Calculated properties

Compound, Symmetry, System, Functional, Result, measured
IrGe, "Pnma, orthorhombic", -, r²SCAN, lattice constant a 5.573 Å; lattice constant b 3.579 Å; lattice constant c 6.288 Å; density 14.03 g/cm³; mean distance to the nearest neighbour 2.482 Å; mean distance from Ge to its 6 nearest neighbours 2.536 Å, "a = 5.6, b = 3.494, c = 6.287 Å (295 K, powder X-ray diffraction, on the paper's own axes)"
Mg6Si2N, "Fm-3m, cubic", "tin substitutional on magnesium, 1 in 48", r²SCAN, lattice constant a 8.468 Å; mean distance from the doped site to its nearest neighbour 2.239 Å; change in volume per atom 0.218 %, -
Sn5SiGe6, "P1, triclinic", "bismuth substitutional on tin (next to 3 Ge and 1 Sn), 1 in 10", r²SCAN, lattice constant a 4.309 Å; lattice constant b 7.473 Å; lattice constant c 11.34 Å; mean distance from the doped site to its 4 nearest neighbours 2.794 Å; change in volume per atom 1.859 %, -
Zn2HgS3, "Pmm2, orthorhombic", "cadmium substitutional on mercury, 12.5% Cd", HSE, lattice constant a 3.932 Å; lattice constant b 11.85 Å; lattice constant c 5.606 Å; mean distance from the doped site to its 4 nearest neighbours 2.523 Å; change in volume per atom -0.070 %, -